First-principles data

VC (P-6m2); PET-OMat-S (machine-learned potential); cell volume per atom: 9.2 Å3/atom; vs measured: VC (Fm-3m): volume 9.14 Å³/atom (diffraction)
SnZnTe$_{2}$ (P6$_{3}$mc, no. 186); rev-vdW-DF2; cell volume per atom: 33.5 Å3/atom
C2H6N10O2 (P-1), at 6 GPa; HSE06+D3(BJ); cell volume per atom: 7.5 Å3/atom; vs measured: C2H6N10O2 (P-1) at ambient pressure: volume 8.77 Å³/atom (298 K, diffraction)
CNb$_{2}$ (P-3m1, no. 164); r2SCAN; cell volume per atom: 14.1 Å3/atom